Computed values

Compound; Symmetry; System; Theory; Result; lab value
hexagonal MoSeTe; P-6m2; -; HSE06@PBE; calculated bandgap 1.04 eV; -
SrMgO2; R-3m; -; SevenNet-l3i5 (machine-learned potential); compression modulus 88 GPa; -
hexagonal K6ZnTe4 (potassium zinc telluride); P63mc; -; PET-OMat-S (machine-learned potential); "Hill-averaged shear modulus GH 7.04 GPa; aggregate Young's modulus Y (VRH) 18.30 GPa; C11 27.37 GPa; C12 11.65 GPa; C13 10.94 GPa; C33 18.59 GPa"; -
trigonal CdMgSSe; P3m1; uniaxial strain ∥ [1-100]: +1.5%, transverse dimensions constant; r2SCAN meta-GGA; average electron effective mass 0.18 m₀; -
orthorhombic Ta2O5 (ditantalum pentoxide); Cmmm; uniaxial strain ∥ [001]: +3%, transverse dimensions constant; GGA-PBE; uniaxial normal stress (compression negative) 18.08 GPa; -
MgTe; Fm-3m; +0.5% biaxial strain in the (001) plane; r2SCAN meta-GGA; calculated lowest direct bandgap 2.809 eV; unstrained MgTe (F-43m): band gap = 3.5 eV (quoted in the Experimental column of Table 1)
Zr3Ag3Sn2; P4mm; -; GGA-PBE; density of states within about 0.2 eV of the Fermi energy 0.406 states/eV per atom; -
YNbO4; P21/c; +2.4% biaxial strain in the (001) plane; mBJ; calculated bandgap 2.97 eV; YNbO4 (C2/c): optical gap = 4.4 eV (at an unstated temperature, from Tauc plots of transmittance, on a single crystal)
cubic KMnH3 (potassium manganese hydride); Pm-3m; constrained to the RbMnH3 lattice; PBE0; largest on-site spin moment 4.392 μ_B; -
monoclinic Sr2MnOF6; Cc; -; PBE+U; magnetization M 0.30 μB/atom; -
cubic spinel trigermanium tetranitride; -; -; GGA-PBE; ε(0) 16.4; Ge3N4 (amorphous): static permittivity = 8 (film, vapor deposited, average over growth temperatures)
InGaAlP3; Imm2; on the lattice of InGaAlAs3; HSE06 hybrid DFT; calculated lowest direct bandgap 1.411 eV; -
orthorhombic NbZr2O6 (niobium zirconium oxide); Immm; -0.8% biaxial strain parallel to (001); GGA-PBE; mean atomic volume 10.8 Å3/atom; -
W (wolfram); -; -; SCAN; "density of states within about 0.2 eV of the Fermi energy 0.407 states/eV per atom; mean Fermi velocity ⟨vF⟩ 8.799 10⁵ m/s"; -
orthorhombic Zn2NBr; Pnma; +2.4% biaxial strain parallel to (100); HSE06@PBE; calculated bandgap 2.85 eV; unstrained Zn2NBr (Pna21): band gap = 3.28 eV
rhombohedral Al4P3Sb; R3m; uniaxial strain ∥ [0001]: +2%, transverse dimensions constant; GGA-PBE; "ΔE vs. the undeformed cell 3.998 meV/atom; uniaxial normal stress (compression negative) 2.810 GPa"; -
Ti4CN3; Pm-3m; -; GGA-PBE; mean atomic volume 9.7 Å3/atom; -
RuNiCu; I4mm; +1.5% uniaxial strain along [100]; revTPSS; "density of states within about 0.2 eV of the Fermi energy 1.283 states/eV per atom; mean Fermi velocity ⟨vF⟩ 2.734 10⁵ m/s"; -
InGa2AlO6; Cm; +1.5% shear strain between [001] and [010]; GGA-PBE; "nearest-neighbor distance averaged over all atoms 1.874 Å; min. Ga–1NN distance 1.830 Å; first-shell Ga bond distance (max.) 2.209 Å"; -
ferroelectric orthorhombic hafnium(IV) oxide; -; -3.6% biaxial strain parallel to (001); GGA-PBE; "first-shell Hf bond distance (max.) 2.201 Å; out-of-plane strain normal to (001) 2.377 %"; -
tetragonal CaMg2Pb intermetallic; P4/mmm; -; r2SCAN meta-GGA; formation energy from the elements -0.13 eV per atom; -
tetragonal La2ScAlO6 (lanthanum scandium aluminum oxide); P4/mmm; -; GGA-PBE; "a-axis length 3.973 Å; c 7.812 Å; mass per unit volume 6.002 g/cm³; nearest-neighbor distance averaged over all atoms 2.091 Å; min. Al–1NN distance 1.832 Å; first-shell Al bond distance (max.) 1.987 Å"; -
monoclinic InAl2GaPAs3; Pm; +1% biaxial strain parallel to (001); PET-OMAD-S+D3(BJ) (machine-learned potential); "ΔE vs. the undeformed cell 1.946 meV/atom; ⟨σ∥⟩ (tension positive) 1.361 GPa"; -
GeSi4C5; I-4; -2% uniaxial strain along [110]; GGA-PBEsol; "c 4.437 Å; mass per unit volume 3.849 g/cm³; nearest-neighbor distance averaged over all atoms 1.887 Å; min. C–1NN distance 1.875 Å; first-shell C bond distance (max.) 1.976 Å; mean strain normal to the load axis 0.434 %"; -
rhombohedral In6GaSb7 (indium gallium antimonide); R3m; -; PET-OMAD-S (machine-learned potential); mean atomic volume 33.8 Å3/atom; -
tetragonal BaZnVO4 (barium zinc vanadium oxide); I4mm; under 5 GPa pressure; DFT-LDA; ΔV/V0 -4.704 %; -
berlinite (aluminium orthophosphate); -; uniaxial [11-20] strain of -1.5%; GGA-PBEsol; "a-axis length 4.979 Å; c 11.04 Å; mass per unit volume 2.585 g/cm³; nearest-neighbor distance averaged over all atoms 1.569 Å; min. P–1NN distance 1.533 Å; first-shell P bond distance (max.) 1.537 Å"; unstrained AlPO4 (berlinite, P3121): a = 4.942 Å (298 K, X-ray diffraction), density = 2.64 g/cm³ (natural crystal)
orthorhombic CdZn6O7 (cadmium zinc oxide); Imm2; -; GGA-PBE; "mass per unit volume 5.642 g/cm³; nearest-neighbor distance averaged over all atoms 2.017 Å; a-axis length 3.312 Å; lattice parameter b 23.38 Å; c 4.687 Å; mean Cd-site bond distance (CN = 4) 2.213 Å"; -
Au6GaAlH12; R-3m; at 2 GPa; DFT-LDA; calculated bandgap 0.00 eV; -
wurtzite magnesium monoxide; -; uniaxial [1-100] strain of -0.8%; PBE0@PBE; calculated lowest direct bandgap 5.834 eV; unstrained MgO (Fm-3m): band gap = 7.7 eV (approximate)
hexagonal NaLiS2 (sodium lithium sulfide); P-6m2; -; PBEsol+D3(BJ); "harmonic average of the effective mass of holes over crystal directions 1.163 m₀; ΔE relative to the P63/mmc configuration 27.18 meV/atom"; -
cubic TaMo intermetallic; Pm-3m; -; DFT-LDA; "density of states within about 0.2 eV of the Fermi energy 0.612 states/eV per atom; mean Fermi velocity ⟨vF⟩ 7.775 10⁵ m/s"; -